tetragonal Li2CdV2O7 (I4/mmm) by PBE+U → magnetic moment per atom 0.00 Bohr magnetons per atom
CdCoF4 (P4/mmm) by DFT-LDA → magnetic moment per atom 0.00 Bohr magnetons per atom
trigonal TiReS3Se (P3m1), (0001) biaxial strain, ε∥ = -3%, ε⊥ = 0 by PBE+D3(BJ) → magnetic moment per atom 0.02 Bohr magnetons per atom
tetragonal Sr2HfRuO6 (P4/mmm), (100) biaxial strain, ε = -2.4% by DFT (PBE) (remark: doubtful) → magnetic moment per atom 0.07 Bohr magnetons per atom
La2Co2AlAs (P4mm), +1.5% biaxial strain in the (001) plane by DFT (PBEsol) → magnetic moment per atom 0.18 Bohr magnetons per atom
hexagonal FeBC (P-6m2) by DFT (PBE) → magnetic moment per atom 0.91 Bohr magnetons per atom
tetragonal chromium orthoniobate (I-4m2), (110) biaxial strain, ε = +0.5% by DFT (PBEsol) → magnetic moment per atom 0.49 Bohr magnetons per atom
monoclinic NaCrSe2 (C2/m), pressurized to 3 GPa by DFT (PBEsol) (remark: not the ground state) → magnetic moment per atom 0.00 Bohr magnetons per atom; vs experimental value: NaCrSe2 (R-3m) at ambient pressure: saturation moment per atom 0.75 μB (single crystal, in a saturating field, 2 K, SQUID magnetometry)
cubic Ta4Mn2B (Fd-3m) by DFT (PBE) → magnetic moment per atom 0.11 Bohr magnetons per atom
CaLuCrO4 (Cmcm) by PBE+U → magnetic moment per atom 0.00 Bohr magnetons per atom
CdFeO2 (P4/mmm) by DFT (PBEsol) → magnetic moment per atom 0.77 Bohr magnetons per atom
vanadium tribromide, 2D slab, +0.5% in-plane biaxial strain by LAK → magnetic moment per atom 0.50 Bohr magnetons per atom
hexagonal Co4MgGe (P-6m2) by WC → magnetic moment per atom 0.67 Bohr magnetons per atom
orthorhombic FeNi3B2 (Fmm2), +3% strain along the [010] axis, no transverse cell relaxation by AM05 (remark: not the ground state) → magnetic moment per atom 0.37 Bohr magnetons per atom
FeB (Pnma) by LAK → magnetic moment per atom 1.06 Bohr magnetons per atom; vs experimental value: saturation moment per atom 0.56 μB (FeB type, bulk magnetic measurements)
C14 NbMn2 by DFT (PBEsol) → magnetic moment per atom 0.00 Bohr magnetons per atom
monoclinic hexavanadium tridecaoxide (C2/m) by DFT (PBE) → magnetic moment per atom 0.21 Bohr magnetons per atom
cubic SrVO3 (Pm-3m), spins ferromagnetic by HSEsol (remark: doubtful) → magnetic moment per atom 0.20 Bohr magnetons per atom
tetragonal MnCoNi6 (P4/mmm), (001) biaxial strain, ε∥ = +1.6%, ε⊥ = 0 by DFT (PBEsol) → magnetic moment per atom 1.15 Bohr magnetons per atom
orthorhombic IrCo2NiAl4 (Pmm2) by DFT (PBEsol) → magnetic moment per atom 0.08 Bohr magnetons per atom
monoclinic TiVO4 (Cm), (010) biaxial strain, ε = -1.2% by PBEsol+U → magnetic moment per atom 0.17 Bohr magnetons per atom
hexagonal Mn3Fe3Sn2 (P-6m2) by DFT (PBE) → magnetic moment per atom 1.39 Bohr magnetons per atom
tetragonal Fe13Mn3 (P4/mmm), (001) biaxial strain, ε = +1.5% by DFT (PBEsol) → magnetic moment per atom 1.91 Bohr magnetons per atom
C1b NiMnSb by DFT (PBE) → magnetic moment per atom 1.33 Bohr magnetons per atom; vs experimental value: saturation moment per atom 1.33 μB (C1_b half-Heusler)